Calculated properties

r²SCAN predicts that the neutral Sr vacancy in MnCuSrSe3 (P21/m) (24-atom cell, from the pure elements) has a defect formation energy of 4.8 eV.

vdW-DF3-opt2 predicts that a substitutional Hf impurity at the Ta site (site 1 of 2) in SnTa4C2As (P-6m2) (1 in 16) has a DOS within ~0.4 eV of EF of 0.395 states/eV per atom.

PBEsol+SOC gives KFeO2 (I-42d) a maximum atom-resolved spin moment of 3.448 μB and a maximum on-site orbital magnetic moment (absolute value) of 0.019 μB. In the lab, KFeO2 (Pbca) shows an ordered moment of 3.91 μB (for Fe, neutron powder diffraction).

PET-OMAD-S (machine-learned potential) predicts that a neutral Pd vacancy (site 3 of 5) in Y3TaPd12 (P4/mmm) (32-atom cell, from the pure elements) has a defect formation energy of 1.8 eV.

r2SCAN+D3(BJ) predicts that CdHgZnS3 (P21) has a calculated band gap of 1.3 eV.

r2SCAN+rVV10 predicts that Fe2CoNi3 (Cmmm) has a DOS within ~0.2 eV of EF of 0.501 states/eV per atom, a spin polarisation of the electronic states near the Fermi level of -47.67 % and a maximum atom-resolved spin moment of 3.071 μB.

PET-OMat-S (machine-learned potential) gives RuNi3W (Cm) a B0 of 241 GPa.

PBEsol predicts that the (010) face of MgTe (Pmmn) (14.0 Å film) has an ionization energy of 5.8 eV.

PBEsol predicts that a substitutional Hg impurity at the In site in Ga3In2As4Sb (F222) (1 in 6) has a calculated highest occupied to lowest unoccupied eigenvalue gap of 0.000 eV.

MACE-MPA-0 (machine-learned potential) predicts that the neutral Mn vacancy (next to 4 Al, 4 Ga and 4 Mn) in AlGa2Mn3 (Cmmm) (36-atom cell, from the pure elements) (remark: doubtful: it relaxed to a cell whose proportions differ from the given one's by over 8%) has a defect formation energy of 0.8 eV.

r²SCAN predicts that the (110) surface of CrMn2Co (P4/mmm) (4.0 Å film) (remark: doubtful) has a net magnetic moment μ of 1.2 Bohr magnetons per atom.

WC gives Au substituting for Pt in Ca2RhPt3 (R-3m) (1 in 12) a DOS within ~0.4 eV of EF of 0.563 states/eV per atom.